First-principles data

| crystal | space group | system | theory | remark | result | lab value |
|---|---|---|---|---|---|---|
| nitrogen-on-oxygen substitutional defect in amorphous indium-gallium-zinc oxide (In:Ga:Zn molar ratio of 5:1:3) | - | on the oxygen site formerly bound to zinc at 1.99 and 2.12 Å and to indium at 2.08 and 2.19 Å | DD-PBE0 | a learned potential made the glass; not checked against measurements, and a related check on crystals missed; one site in one model; may include the glass's own relaxation | charge-state transition level (1+/1−) under the CBM 0.82 eV; charge-state transition level (1+/1−) referenced to the VBM 2.05 eV | - |
| gas-phase ion-pair formation e⁻ + BHEt2 → BHEt⁺ + C2H5⁻ + e⁻ | - | - | CCSD(T)//ωB97X-D3(BJ) | not checked against measurements | minimum energy thermochemically required for the reaction at 0 K 11.37 eV | - |
| Sn at the coincidence interface of Mo(110) with β-Si3N4(0001) | - | one solute atom per 1.05 nm², matched at 15:2 surface cells, rotated by 19.5°, Si3N4 strained by 3.6% and 1.5% | r²SCAN | not checked against measurements; an idealized interface, with no sites tried inside the Si3N4 | lowest segregation energy, referenced to a substitutional site in bulk Mo (negative values favour segregation) -1.11 eV | - |
| reaction Rh(cod)(Cp)* → Rh(cyclo[CH2CH2CHCHCH2CHCHCH])(Cp)* + H* on Rh(111) precovered with 1.3 (Cp) per nm² | - | 1.57 nm² cell, cod: 1,5-cyclooctadiene | rev-vdW-DF2 | this method missed its lab check on clean surfaces' barriers; any barrier to entering the layer is left out | saddle-point energy with respect to the gaseous reactant -0.47 eV | - |
| CoB | Pnma | axes b < c < a | r²SCAN | - | lattice parameter a 5.117 angstrom; b lattice parameter 3.042 angstrom; cell parameter along the c axis 3.880 angstrom | a = 5.25, b = 3.042, c = 3.956 Å (powder X-ray diffraction, on the paper's own axes) |
| gas-phase dissociative electron attachment e⁻ + TaCl4(NMe2) → TaCl3(NMe2) + Cl⁻ | - | - | PBE0-D3(BJ)//ωB97X-D3(BJ) | not checked against measurements | minimum energy thermochemically required for the reaction at 0 K 0.25 eV | - |
| amorphous HfO$_2$ (6.7 OH nm⁻²) with co-adsorbed MoCl$_4$ and Cl from MoCl$_5$ dissociation | - | reaction MoCl4* + H2 → MoHCl3* + HCl, 1.19 nm² surface unit cell, gas-phase pressure of 10 Pa | transition-state theory on r²SCAN+rVV10 | not checked against measurements; one patch of a glass that a learned potential made | log10 of the net rate per site in s⁻¹ at 150 °C, for this reaction in the absence of competing ones -11.2; log10 of the net rate per site in s⁻¹ at 250 °C, for this reaction in the absence of competing ones -8.3; log10 of the net rate per site in s⁻¹ at 350 °C, for this reaction in the absence of competing ones -6.4; log10 of the net rate per site in s⁻¹ at 450 °C, for this reaction in the absence of competing ones -5.1 | - |
| a 2-atom Cu cluster on Si(100)-(2×1), with one NH2 and one H on each dimer, and every NH2 on the same side of the row | - | lowest form found, unreacted with the surface | r²SCAN+rVV10 | this method missed its lab check; an atom lies within the surface; may include a change of the surface itself; includes the cost of raising sunken adatoms to the surface; a much lower form may have been missed; rests on an intact structure that is metastable against reacting with the surface | binding energy per atom relative to isolated adatoms (positive = bound) 0.40 eV; energy to remove one atom from the cluster as an isolated adatom 0.79 eV | - |
| IGZO | R3m, #160 | niobium substituting for indium | r²SCAN | the spin is unsure | N$_{unpaired}$ (q = +2) 0.0; N$_{unpaired}$ (q = +1) 1 | - |
| clean C54-TiSi$_2$(001) | - | tricarbonyl(trimethylenemethane)ruthenium adsorbed, surface cell area 1.57 nm² | r²SCAN+rVV10 | the slab has a lower form | change in the cell's dipole moment on adsorption (positive if its positive end points outward) -0.34 e Å; change in work function upon adsorption 0.38 eV; zero-point energy (ZPE) contribution to the adsorption energy -0.04 eV; adsorption entropy from harmonic vibrational frequencies at 250 °C and 1 bar -246 J/(mol K) | - |
| reaction TaHCp2* → TaH(Cp)* + (Cp)* on Si-terminated TaSi2(10-12) | - | - | r²SCAN+rVV10//rev-vdW-DF2 | the same calculation in rev-vdW-DF2 missed its lab check; the barrier may be far too high, as the path may not begin at the reactant's lowest pose | intrinsic activation energy of the surface step, from the adsorbed reactant 0.94 eV | - |
| c-boron nitride | - | fluorine substituting for nitrogen, N$_{defect}$ = 1e20 cm^-3, charge state +2, free-carrier scattering omitted | r²SCAN + T-matrix and Boltzmann transport | this method missed its lab check on dopants that give free carriers; the defect's scattering is probably a little low | phonon thermal conductivity at 300 K with mean free paths limited to 20 nm by boundary scattering 57.2 W/(m K); phonon thermal conductivity at 300 K with mean free paths limited to 100 nm by boundary scattering 145 W/(m K); phonon thermal conductivity at 300 K with mean free paths limited to 1000 nm by boundary scattering 272 W/(m K) | - |
| H-covered GaN(000-1) surface | - | reaction Al(CH3)3(g) + H* → Al(CH3)2* + CH4(g) (exchange with a surface group; the molecule's C atom bonds to the surface group's H atom, and the rest of the molecule stays on the surface) at a surface N atom, 75% H coverage of the top-layer atoms, lateral cell area 1.05 nm² | r²SCAN+rVV10 | - | ΔZPE‡ (transition state minus adsorbed state) -0.12 eV; ΔE$_{ZPE}$ of the TS with respect to the separated reactants -0.03 eV; zero-point correction to E$_{ads}$ before reaction 0.09 eV; ΔZPE of reaction (separated reactants → separated products) 0.02 eV | - |
| a bilayer of α-In2Se3 (fourfold side up) on α-In2Se3 (fourfold side down) sliding from AbBcA BaCcB to AbBcA CbAaC stacking | - | at -1% biaxial strain, sites lettered from the bottom, anions in capitals | r²SCAN+rVV10 | not checked against measurements; a layer's own planes slip at some shifts, so it may keep its form only by symmetry; a change to the β form may be easier than sliding | energy barrier to lateral sliding of the layers 20.35 meV per unit cell; sliding energy barrier per unit area 1.478 meV/Å² | - |
| CH$_3$C(C)CH adsorbed on the Ir(111) surface | - | - | rev-vdW-DF2 | this method missed its lab check | formation energy with CH$_4$(g) and H$_2$(g) as reference states 3.22 eV | - |
| hydroxylated monoclinic-phase ZrO$_2$ (-111), bridging OH site density 4.5 per nm² | - | reaction O-H* + O-Hf(NMe2)3* → (O)2Hf(NMe2)2* + HNMe2 (later ligand exchange; following O-H* + Hf(NMe2)4 → O-Hf(NMe2)3* + HNMe2; the grafted Hf is bonded to two O of the surface), 1.33 nm² supercell | transition-state theory on ωB97M-V//r²SCAN+rVV10 | r2SCAN+rVV10 missed its lab check on barriers; may be largely strain | lg(k/s⁻¹) at 100 °C -4.5; lg(k/s⁻¹) at 200 °C -0.8; lg(k/s⁻¹) at 300 °C 1.6; lg(k/s⁻¹) at 400 °C 3.3 | - |
| Sc-doped wurtzite GaN with Sc on 50% of cation sites, filling adjacent (0001) planes one after another | - | zero stress, Ga$_{24}$Sc$_{24}$N$_{48}$ supercell, lowest-energy unconstrained polarization switching path found for 48 formula units | r²SCAN | not checked against measurements | polarisation switching barrier 72.2 meV per formula unit | - |
| dissociation of adsorbed SiI$_2$CH$_3$ into adsorbed CH$_3$ and SiI$_2$ on the Si-terminated (112) surface of tetragonal MoSi$_2$ | - | - | RPBE//rev-vdW-DF2 | only an estimate, as no saddle converged | intrinsic activation energy of the surface step, from the adsorbed reactant 1.30 eV | - |
| bare α-Al2O3(0001) | - | Si atom (bonded to 2 H and 2 N, and to O of the surface) of intact adsorbed SiH2(NHtBu)2, coverage 0.73 per nm² | r²SCAN+rVV10 | partly dissociated, with a bond stretched by over 18%; a bond of the surface opens | Si–H bond length 1.48 angstrom; shortest Si-N bond distance 1.99 angstrom; largest bond length d(Si–N) 2.03 angstrom; r(Si_ads–O_surf) 1.73 angstrom; height h above the top non-H atom of the adsorbate-free slab 2.0 angstrom | - |
| SrAg$_5$ | P6/mmm, #191 | - | HSE06 | not checked against measurements | a-axis ρ₀λ figure of merit in the constant-mean-free-path approximation 14.9 ×10⁻¹⁶ Ω m²; (ρ₀λ)_c, constant mean free path 8.34 ×10⁻¹⁶ Ω m²; directionally averaged resistivity–mean free path product, constant-λ approximation 11.8 ×10⁻¹⁶ Ω m² | - |
| adsorbate-free cubic-phase TaN(100) with structural distortion | - | O atom (in OH; bonded to H, and to Ta of the surface) of reacted acetic acid (split into C2H3O (on Ta) and OH (on Ta)), adsorbate coverage of 0.65 per nm² | r²SCAN on r²SCAN+rVV10 geometries | the thin slab distorts; the surface is metastable, as it has a lower form; other products may be lower | O Bader charge (ground state) -1.20 e; QTAIM charge of O in the presence of the core hole, including the hole's charge -0.82 e; Bader electrons gained by the adsorbate upon core-hole creation (overestimates the charge transfer) 0.50 | - |
| helium–niobium neutral-atom pair in isolation | - | lowest electronic state identified | scalar-relativistic r²SCAN | - | highest occupied one-electron energy level at an internuclear separation of 1.3 Å -3.27 eV; highest occupied one-electron energy level at an internuclear separation of 1.4 Å -3.31 eV; highest occupied one-electron energy level at an internuclear separation of 1.5 Å -3.34 eV; highest occupied one-electron energy level at an internuclear separation of 1.6 Å -3.37 eV; highest occupied one-electron energy level at an internuclear separation of 1.8 Å -3.42 eV; highest occupied one-electron energy level at an internuclear separation of 2 Å -3.48 eV | - |
| bulk layered hexagonal (P63/mmc) AlN | - | - | r²SCAN+rVV10 | not checked against measurements | volume per cation 19.31 Å³; ΔE vs. bulk WZ (P63mc) 211.8 meV per cation | - |
| Ir_6 on the (101) surface of α-cristobalite SiO$_2$ bearing 4.9 F atoms per nm² | - | minimum-energy configuration found, non-reacted with the surface | HSE06+D3(BJ)//r²SCAN+rVV10 | the same calculation in r2SCAN+rVV10 missed its lab check; an atom lies within the surface; includes the cost of raising sunken adatoms to the surface; rests on an intact structure that is metastable against reacting with the surface | binding energy per atom relative to isolated adatoms (positive = bound) 2.99 eV | - |